Calculated properties

| compound | space group | system | theory | remark | result | expt. |
|---|---|---|---|---|---|---|
| RbAu | Pm$\bar{3}$m | point defect Hg$_\text{Au}$, 1 in every 16 substituted | DFT (PBE) | - | computed maximum bandgap in the neighbourhood of the Fermi energy 0.446 eV; computed HOMO-LUMO gap 0.000 eV | - |
| TiO$_2$ | Pnma | - | DFT (PBEsol) | - | computed maximum bandgap in the neighbourhood of the Fermi energy 2.887 eV; computed HOMO-LUMO gap 2.887 eV | TiO2 (anatase, I41/amd): band gap 3.2 eV (bulk value) |
| 2H-MoSe$_2$ | P6$_3$/mmc | point defect Nb$_\text{Mo}$, +3% equibiaxial strain parallel to (0001), Nb doping level 12.5% | GFN1-xTB (tight binding) | - | computed maximum bandgap in the neighbourhood of the Fermi energy 0.813 eV; computed HOMO-LUMO gap 0.000 eV | MoSe2 (P63/mmc): band gap 1.1 eV (n-type) |
| ScBiSb$_2$Se$_6$ | - | 2D slab | DFT (PBEsol) | - | computed maximum bandgap in the neighbourhood of the Fermi energy 0.776 eV; computed HOMO-LUMO gap 0.776 eV | - |
| In$_2$GaAl$_3$N$_6$ | Cm | - | r²SCAN+D4 | - | computed maximum bandgap in the neighbourhood of the Fermi energy 2.045 eV; computed HOMO-LUMO gap 2.045 eV | - |
| ordered Zr$_{0.5}$Ti$_{0.5}$PCl | - | point defect Ga$_\text{Ti}$ in a sheet, 1 in every 6 substituted | HSEsol | - | computed maximum bandgap in the neighbourhood of the Fermi energy 1.337 eV; computed HOMO-LUMO gap 0.711 eV; cell spin magnetic moment 1 μB; largest atomic spin magnetic moment 0.162 μB | - |
| ordered Si$_{0.25}$Ge$_{0.75}$C | P$\bar{4}$3m | point defect Bi$_\text{Si}$, 1 in every 4 substituted | r2SCAN meta-GGA | doubtful: the moment doesn't fit the electron count, so bands are partly filled on this k-mesh | computed maximum bandgap in the neighbourhood of the Fermi energy 1.746 eV; computed HOMO-LUMO gap 0.000 eV | - |
| Ga$_3$PAs$_2$ | P3m1 | point defect Sn$_\text{P}$, 1 in every 4 substituted | DFT (PBE) | - | computed maximum bandgap in the neighbourhood of the Fermi energy 0.235 eV; computed HOMO-LUMO gap 0.000 eV | - |
| Ca$_2$ZnN$_2$ | I4/mmm | point defect Ca$_\text{i}^{×}$, simulation box of 25 atoms | PBE0@PBE | - | computed maximum bandgap in the neighbourhood of the Fermi energy 1.620 eV; computed HOMO-LUMO gap 1.620 eV | undoped Ca2ZnN2 (crystalline Ca2ZnN2, I4/mmm): band gap 1.6 eV (powder) |
| ordered Sb$_2$Se$_{0.5}$Te$_{2.5}$ | Cm | - | r2SCAN meta-GGA | - | computed maximum bandgap in the neighbourhood of the Fermi energy 0.453 eV; computed HOMO-LUMO gap 0.453 eV | - |
| α-Si$_3$N$_4$ | - | point defect C$_\text{N}$ (site 4 of 4), 1 in every 16 substituted | HSE06@PBE | - | computed maximum bandgap in the neighbourhood of the Fermi energy 3.204 eV; computed HOMO-LUMO gap 2.528 eV; cell spin magnetic moment 1 μB; largest atomic spin magnetic moment 0.229 μB | undoped Si3N4 (P31c): optical gap 5.6 eV (powder, diffuse reflectance edge) |
| ordered CeSn$_{0.5}$Si$_{0.5}$O$_4$ | I$\bar{4}$m2 | point defect Cu$_\text{i}^{×}$, simulation box of 36 atoms | HSEsol | - | computed maximum bandgap in the neighbourhood of the Fermi energy 1.451 eV; computed HOMO-LUMO gap 0.000 eV; cell spin magnetic moment 1 μB; largest atomic spin magnetic moment 0.479 μB | - |
| WTe$_2$ | - | point defect Sb$_\text{Te}$ in a sheet, doped with 12.5% antimony, biaxially strained in-plane by +1% | r2SCAN meta-GGA | - | computed maximum bandgap in the neighbourhood of the Fermi energy 0.514 eV; computed HOMO-LUMO gap 0.000 eV | - |
| ordered GaP$_{0.4}$As$_{0.6}$ | R3m | point defect Bi$_\text{As}$ (site 2 of 3), 1 in every 12 substituted | DFT (PBEsol) | - | computed maximum bandgap in the neighbourhood of the Fermi energy 0.360 eV; computed HOMO-LUMO gap 0.360 eV | undoped GaP0.4As0.6 (alloy, F-43m): band gap 1.91 eV (300 K) |
| ordered In$_{0.75}$Ga$_{0.25}$As | P$\bar{4}$3m | point defect Pb$_\text{Ga}$, 1 in every 4 substituted | LAK | - | computed maximum bandgap in the neighbourhood of the Fermi energy 0.340 eV; computed HOMO-LUMO gap 0.000 eV | undoped In0.75Ga0.25As (alloy, F-43m): band gap 0.57 eV (12 K, band-to-band photoluminescence peak) |
| ordered W$_{0.25}$Mo$_{0.75}$Te$_2$ | P$\bar{6}$m2 | - | HSE06@PBE | - | computed maximum bandgap in the neighbourhood of the Fermi energy 1.099 eV; computed HOMO-LUMO gap 1.099 eV | - |
| LiNaAg2O2 | C2/c | neutral Ag-on-Na antisite, 24-atom cell | DFT (PBE) | - | computed maximum bandgap in the neighbourhood of the Fermi energy 0.969 eV; computed HOMO-LUMO gap 0.969 eV | - |
| WMo3S4Se4 | P3m1 | neutral Se vacancy (site 1 of 4), 36-atom cell | HSE06@PBE | - | computed maximum bandgap in the neighbourhood of the Fermi energy 0.799 eV; computed HOMO-LUMO gap 0.799 eV | - |
| SnSSe | P3m1 | point defect S$_\text{Se}^{×}$ (site 2 of 2), simulation box of 24 atoms | HSE06@PBE | - | computed maximum bandgap in the neighbourhood of the Fermi energy 1.050 eV; computed HOMO-LUMO gap 1.050 eV | SnSSe (alloy, P-3m1): band gap 1.59 eV (nanostructure, diffuse reflectance) |
| Y2Sc2AlN5 | Cm | neutral Al-on-Y antisite (site 1 of 2), 30-atom cell | mBJ | - | computed maximum bandgap in the neighbourhood of the Fermi energy 1.549 eV; computed HOMO-LUMO gap 1.549 eV | - |
| ordered Hf$_{0.75}$Ti$_{0.25}$O$_2$ | I$\bar{4}$2m | point defect O$_\text{i}^{×}$, simulation box of 24 atoms | DFT-LDA | - | computed maximum bandgap in the neighbourhood of the Fermi energy 3.044 eV; computed HOMO-LUMO gap 3.044 eV | - |
| CuAu-ordered GaP$_{0.5}$As$_{0.5}$ | P$\bar{4}$m2 | point defect V$_\text{As}^{×}$, biaxial ε$_∥$ = +1% on (001), 32 atoms/cell | DFT (PBE) | - | computed maximum bandgap in the neighbourhood of the Fermi energy 0.262 eV; computed HOMO-LUMO gap 0.000 eV | undoped GaP0.5As0.5 (alloy, F-43m): band gap 2.05 eV |
| ordered Si$_{0.5}$Ge$_{0.5}$ | Cmc2$_1$ | at a (10$\bar{1}$0) biaxial strain of +2.4% | GFN1-xTB (tight binding) | doubtful | computed maximum bandgap in the neighbourhood of the Fermi energy 0.421 eV; computed HOMO-LUMO gap 0.421 eV | Si0.5Ge0.5 (alloy, amorphous): optical gap 1.45 eV (film, hydrogenated a-Si,Ge:H, about 50 at.% Ge, glow discharge, Tauc plot) |
| demicheleite-(I) (BiSI) | Pnma | point defect Te$_\text{I}$, 1 in every 8 substituted | HSE06@PBE | - | computed maximum bandgap in the neighbourhood of the Fermi energy 1.135 eV; computed HOMO-LUMO gap 0.783 eV; cell spin magnetic moment 1 μB; largest atomic spin magnetic moment 0.308 μB | undoped BiSI (Pnma): optical gap 1.64 eV (optical absorption) |
| Mg2Zn5O7 | R3m | neutral Zn-on-Mg antisite (site 1 of 2), 42-atom cell | r2SCAN meta-GGA | - | computed maximum bandgap in the neighbourhood of the Fermi energy 1.445 eV; computed HOMO-LUMO gap 1.445 eV | - |
| SnSi5C6 | P3m1 | Ga substituting for Si (site 5 of 5), 1 in 20 | PBE+D3 | - | computed maximum bandgap in the neighbourhood of the Fermi energy 1.294 eV; computed HOMO-LUMO gap 0.000 eV | - |
| ordered Ge$_{0.25}$Si$_{0.75}$O$_2$ | C2 | - | HSE06@PBE | - | computed maximum bandgap in the neighbourhood of the Fermi energy 6.738 eV; computed HOMO-LUMO gap 6.738 eV | - |
| 6H-SiC | - | point defect Al$_\text{Si}$ (site 3 of 3), 1 in every 24 substituted | GFN1-xTB (tight binding) | - | computed maximum bandgap in the neighbourhood of the Fermi energy 2.120 eV; computed HOMO-LUMO gap 0.000 eV | undoped SiC (α (mainly 6H), P63mc): band gap 2.86 eV (298 K) |
| HfTiS4 | P-3m1 | - | HSE06 hybrid DFT | - | computed maximum bandgap in the neighbourhood of the Fermi energy 1.081 eV; computed HOMO-LUMO gap 1.081 eV | - |
| scheelite-type CaMoO$_4$ | - | point defect N$_\text{O}$, N doping level: 6.25% | DFT (PBEsol) | - | computed maximum bandgap in the neighbourhood of the Fermi energy 2.125 eV; computed HOMO-LUMO gap 0.343 eV | undoped CaMoO4 (I41/a): band gap 3.87 eV (powder, optical band gap) |
| 8H-ZnS | - | point defect V$_\text{S}^{×}$ (site 3 of 4), simulation box of 48 atoms | PBE0@PBE | - | computed maximum bandgap in the neighbourhood of the Fermi energy 3.630 eV; computed HOMO-LUMO gap 3.630 eV | undoped ZnS (8H, P63mc): band gap 3.83 eV |
| ScInN2 | P4/mmm | - | DFT (PBE) | - | computed maximum bandgap in the neighbourhood of the Fermi energy 0.406 eV; computed HOMO-LUMO gap 0.406 eV | - |